Compound & Symmetry & Case & lab value & Functional & Remark & Result \\
\hline
CaMnO2 (calcium manganese oxide) & C2/m, #12 & -2.4% biaxial strain in the (001) plane, other dimensions held & - & DFT-PBE & - & largest spin moment on one atom 4.395 μB; energy relative to the unstrained cell 14.93 meV/atom; mean in-plane stress, positive in tension -7.990 GPa \\
Ti3Ta3Al2C4 (titanium tantalum aluminum carbide) & P-3m1, #164 & - & - & DFT-PBEsol & - & density of states within about 0.4 eV of the Fermi level 0.312 states/eV per atom; shear modulus (Hill average) 138.9 GPa; Young's modulus (Hill average) 337.6 GPa; elastic constant C11 380.9 GPa; elastic constant C12 105.5 GPa; elastic constant C13 119.6 GPa \\
tetragonal BaTiO3 & P4mm, #99 & +1.6% uniaxial strain along [001] & unstrained BaTiO3 (P4mm): electronic permittivity 5.4, size of the birefringence 0.064 (single crystal, at 600 nm); unstrained BaTiO3 (perovskite, P4mm): refractive index 2.4 & DFT-PBEsol & - & mean electronic relative permittivity 5.769; long-wavelength refractive index (mean over directions) 2.402; birefringence (extraordinary less ordinary index) -0.229 \\
ordered NbAs0.125P0.875 & C2, #5 & - & - & DFT-PBE & - & volume 16 Å³ per atom \\
Sr2RuSnO6 & I4/m & - & - & DFT-r2SCAN & - & calculated band gap 0.2 eV \\
ordered GaTe0.5Se0.5 & P3m1, #156 & P3m1 order with 33% unlike pairs & - & PET-OMat-S (machine-learned potential) & doubtful: it includes the strain energy of another functional's geometry & energy relative to the P3m1 order with 0% unlike pairs -1.628 meV/atom \\
LiGaSiO4 & C2/m & - & - & DFT-PBEsol & - & calculated band gap 3.5 eV \\
YNbPtZn intermetallic & Pm, #6 & -0.5% biaxial strain in the (001) plane & - & DFT-PBE & - & volume 19 Å³ per atom \\
Ca3PbSe4 (calcium lead selenide) & Pmmm, #47 & - & - & DFT (LDA) & - & calculated band gap 1.5 eV \\
ThFe2 intermetallic & Fd-3m, #227 & at 3 GPa & - & r2SCAN+rVV10 & - & magnetic moment 1.2 μB per atom \\
InAl3P2As2 & Pmm2, #25 & - & - & DFT-PBE & - & volume 23 Å³ per atom \\
Co10NiCu & P3m1 & - & - & DFT-PBE & doubtful & density of states within about 0.4 eV of the Fermi level 0.943 states/eV per atom; spin polarisation near the Fermi level -61.34 % \\
Al8P2As3Sb3 & P3m1, #156 & - & - & MACE-MPA-0 (machine-learned potential) & - & elastic constant C44 28.84 GPa; Poisson's ratio (Hill average) 0.310; Vickers hardness (empirical estimate) 4.699 GPa; longitudinal speed of sound in a polycrystal 5.583 km/s; transverse speed of sound in a polycrystal 2.930 km/s; elastic Debye temperature 334.3 K \\
ordered In0.25Ga0.75S & P3m1, #156 & - & - & DFT-PBEsol & doubtful: it includes the strain energy of another functional's geometry & formation energy -0.6 eV per atom \\
K2AgGaH6 (potassium silver gallium hydride) & Fm-3m, #225 & at 3 GPa & - & DFT-PBEsol & - & volume 11 Å³ per atom \\
Rb2LiInCl6 (rubidium lithium indium chloride) & P4/mmm, #123 & - & - & DFT-PBEsol & - & electron effective mass 0.60 electron masses \\
Ag3Au3Sn2 & Pm & - & - & PET-OMat-S (machine-learned potential) & - & volume 20 Å³ per atom \\
Ga2SiO5 & Pnnm, #58 & - & - & HSE06@PBE & - & calculated band gap 5.0 eV \\
GaAlAsSb & R3m & -2% uniaxial strain along [0001] & - & PET-OMat-S (machine-learned potential) & - & volume 26 Å³ per atom \\
Ga2AlP2As & Imm2 & - & - & PBE+D3(BJ) & - & hole mass (harmonic mean over directions) 0.224 m_e \\
GaAl2Sb3 (gallium aluminum antimonide) & Cm, #8 & - & - & HSE06@PBE & - & calculated band gap 1.3 eV \\
A15 Mo3Os & Pm-3n, #223 & -2.4% biaxial strain in the (001) plane & unstrained Mo3Os (Pm-3n): volume 15.34 Å³/atom (diffraction) & DFT-PBEsol & - & volume 15 Å³ per atom \\
SnGeSi4 & P3m1, #156 & - & - & DFT-r2SCAN & - & volume 23 Å³ per atom \\
AgMoP2Se6 & C2, #5 & - & - & rev-vdW-DF2 & - & largest spin moment on one atom 2.142 μB \\
ordered Hf0.5Zr0.5O2 & P21/m, #11 & -1.5% biaxial strain in the (010) plane, other dimensions held & - & PET-MAD-S 1.6 (machine-learned potential) & - & energy relative to the unstrained cell 6.728 meV/atom; mean in-plane stress, positive in tension -6.674 GPa \\
BeCd3Hg3S7 (beryllium cadmium mercury sulfide) & R3m, #160 & - & - & PET-OMat-S (machine-learned potential) & without LO-TO splitting & highest zone-center phonon 593 cm⁻¹ \\
ZrMoN2 (zirconium molybdenum nitride) & P-6m2, #187 & +1% biaxial strain in the (0001) plane & - & DFT-PBEsol & - & density of states within about 0.2 eV of the Fermi level 0.263 states/eV per atom; mean Fermi velocity 2.396 10⁵ m/s; energy relative to the unstrained cell 3.644 meV/atom; mean in-plane stress, positive in tension 5.801 GPa \\
CoPt3Si4 (cobalt platinum silicide) & Pm, #6 & +0.5% biaxial strain in the (001) plane & - & PET-OMat-S (machine-learned potential) & - & volume 14 Å³ per atom \\
AuInSe2 (gold indium selenide) & I4/mcm, #140 & - & - & DFT-r2SCAN & - & formation energy -0.1 eV per atom \\
Sr2SnS4 (strontium tin sulfide) & Ama2, #40 & -1% uniaxial strain along [100] & - & DFT-r2SCAN & - & longest distance from S to its first shell of neighbours 2.426 Å; mean transverse strain 0.340 % \\
SnSi3O8 & P3m1 & - & - & DFT-PBEsol & - & lattice constant a 5.440 Å; lattice constant c 9.150 Å; density 2.344 g/cm³; mean distance to the nearest neighbour 1.634 Å \\
In4P2AsSb & Pm, #6 & -0.75% uniaxial strain along [001] & - & DFT-r2SCAN & - & energy relative to the unstrained cell 0.401 meV/atom; uniaxial stress, positive in tension -0.585 GPa \\